First-principles data

FeSe (R-3m) was studied in r2SCAN meta-GGA, where its electronic density of states near the Fermi level (within about 0.4 eV) equals 0.693 states/eV per atom and its highest spin moment of any atom equals 3.128 Bohr magnetons.

W3MoSe2Te6 (Pm) was studied in DFT-LDA, where its electronic density of states near the Fermi level (within about 0.4 eV) equals 0.302 states/eV per atom.

HfZrMo2N4 (Pmm2) (Pmm2 order with 62% unlike pairs) was studied in DFT (PBE), where its electronic density of states near the Fermi level (within about 0.4 eV) equals 0.327 states/eV per atom.

Within DFT (PBE), Ru3Rh2NiAl6 (Immm) is found to have an electronic density of states near the Fermi level (within about 0.4 eV) of 0.246 states/eV per atom.

Within DFT-LDA, TiAl5 (P-3m1) is found to have an electronic density of states near the Fermi level (within about 0.4 eV) of 0.530 states/eV per atom.

Within DFT-LDA, PtNi6 (C2/m) (no spin) (remark: doubtful) is found to have an electronic density of states near the Fermi level (within about 0.4 eV) of 1.966 states/eV per atom.

Within AM05, SrYCoO4 (I4mm) is found to have an electronic density of states near the Fermi level (within about 0.4 eV) of 0.306 states/eV per atom.

CrMnCuGa (P4mm) (at 12 GPa) was studied in r2SCAN meta-GGA, where its electronic density of states near the Fermi level (within about 0.4 eV) equals 0.379 states/eV per atom and its highest spin moment of any atom equals 3.463 Bohr magnetons.

Sr5Bi3 (P63/mcm) (+1.5% uniaxial strain along [1-100]) was studied in DFT (PBEsol), where its electronic density of states near the Fermi level (within about 0.4 eV) equals 0.334 states/eV per atom, its ΔE vs. the undeformed cell equals 1.612 meV atom⁻¹ and its uniaxial tensile stress (negative in compression) equals 0.943 GPa.

HfWTi2O8 (Pmm2) (+1.5% biaxial strain in the (001) plane) was studied in r2SCAN meta-GGA, where its electronic density of states near the Fermi level (within about 0.4 eV) equals 0.142 states/eV per atom.

Within r2SCAN meta-GGA, TaVS5 (Cmmm) is found to have an electronic density of states near the Fermi level (within about 0.4 eV) of 0.549 states/eV per atom.

Within DFT (PBEsol), Pb2SnSe3 (Pmmm) (at 3 GPa) is found to have an electronic density of states near the Fermi level (within about 0.4 eV) of 0.403 states/eV per atom.

Ru2CoNiSi8 (R3m) was studied in r2SCAN meta-GGA, where its electronic density of states near the Fermi level (within about 0.4 eV) equals 0.318 states/eV per atom.

Within AM05, Ta3VO8 (Immm) (at 20 GPa) is found to have an electronic density of states near the Fermi level (within about 0.4 eV) of 0.393 states/eV per atom, a spin polarisation in the vicinity of the Fermi level of 20.70 % and a highest spin moment of any atom of 1.724 Bohr magnetons.

Ta2VC3 (C2/c) was studied in DFT (PBE), where its electronic density of states near the Fermi level (within about 0.4 eV) equals 0.440 states/eV per atom.

Within DFT (PBEsol), Sr3CoIrO6 (R-3c) (+3% biaxial strain in the (0001) plane) is found to have an electronic density of states near the Fermi level (within about 0.4 eV) of 0.462 states/eV per atom, a spin polarisation in the vicinity of the Fermi level of -57.20 %, a highest spin moment of any atom of 2.603 Bohr magnetons, a ΔE vs. the undeformed cell of 16.84 meV atom⁻¹ and an avg. in-plane stress (+ = tension) of 6.720 GPa. Experimentally, unstrained Sr3CoIrO6 (R-3c) has an ordered moment of 3.6 μB (for Co, 4 K, neutron powder diffraction).

Within DFT (PBE), linnaeite (cobalt(II,III) sulfide) (+1.5% biaxial strain in the (001) plane) is found to have an electronic density of states near the Fermi level (within about 0.4 eV) of 0.622 states/eV per atom.

Ga5AlN3Sb3 (Pm) was studied in r2SCAN meta-GGA, where its electronic density of states near the Fermi level (within about 0.4 eV) equals 0.119 states/eV per atom.

WSiC2 (Cm) was studied in DFT (PBE) (remark: doubtful: the average over energy may be far from the value at the Fermi level itself, and can even change the other way), where its electronic density of states near the Fermi level (within about 0.4 eV) equals 0.343 states/eV per atom.

InB4AlSb6 (Cm) was studied in DFT (PBEsol), where its electronic density of states near the Fermi level (within about 0.4 eV) equals 0.108 states/eV per atom.

Within DFT (PBE), TiMo2WTe8 (Pmm2) (-1.5% biaxial strain in the (010) plane) is found to have an electronic density of states near the Fermi level (within about 0.4 eV) of 0.425 states/eV per atom.

Within LAK, ScInBN3 (P-3m1) (remark: doubtful) is found to have an electronic density of states near the Fermi level (within about 0.4 eV) of 0.179 states/eV per atom.

FeN (iron mononitride) (I4/mmm) was studied in PW91, where its electronic density of states near the Fermi level (within about 0.4 eV) equals 1.124 states/eV per atom and its highest spin moment of any atom equals 1.972 Bohr magnetons.

Pb3Ta3C4Ge2 (P3m1) was studied in r2SCAN meta-GGA, where its electronic density of states near the Fermi level (within about 0.4 eV) equals 0.423 states/eV per atom.

MnFe2Pt4Ni5 (Pmmm) was studied in LAK, where its electronic density of states near the Fermi level (within about 0.4 eV) equals 0.446 states/eV per atom, its spin polarisation in the vicinity of the Fermi level equals -35.55 % and its highest spin moment of any atom equals 3.855 Bohr magnetons.

Mg14CuCoO16 (P4/mmm) (-4.5% biaxial strain in the (001) plane, other dimensions held) was studied in DFT (PBEsol) (remark: doubtful: the run may have ended in a false, metastable or unconverged electronic or spin state), where its electronic density of states near the Fermi level (within about 0.4 eV) equals 0.207 states/eV per atom, its spin polarisation in the vicinity of the Fermi level equals -46.74 % and its highest spin moment of any atom equals 2.220 Bohr magnetons.

Si6Ge5Sn (P3m1) (-1% uniaxial strain along [0001]) was studied in GFN1-xTB (tight binding), where its electronic density of states near the Fermi level (within about 0.4 eV) equals 0.097 states/eV per atom.

Within LAK, AuAg2Cu2In7 (P2) is found to have an electronic density of states near the Fermi level (within about 0.4 eV) of 0.346 states/eV per atom.

Zr2PbSi3 (C2/m) was studied in WC, where its electronic density of states near the Fermi level (within about 0.4 eV) equals 0.337 states/eV per atom.

Within DFT (PBEsol), Cr2WMoN4 (P3m1) (-3.6% biaxial strain in the (0001) plane, other dimensions held) (remark: doubtful) is found to have an electronic density of states near the Fermi level (within about 0.4 eV) of 0.519 states/eV per atom, a ΔE vs. the undeformed cell of 69.26 meV atom⁻¹ and an avg. in-plane stress (+ = tension) of -37.17 GPa.

Within DFT-LDA, MgCdNi4O8 (F-43m) is found to have an electronic density of states near the Fermi level (within about 0.4 eV) of 0.607 states/eV per atom, a spin polarisation in the vicinity of the Fermi level of 53.88 % and a highest spin moment of any atom of 0.620 Bohr magnetons.

CoAl (cobalt monoaluminide) (R-3m) (spins alternating (11-20) planes) was studied in DFT (PBE), where its electronic density of states near the Fermi level (within about 0.4 eV) equals 1.060 states/eV per atom and its highest spin moment of any atom equals 0.001 Bohr magnetons.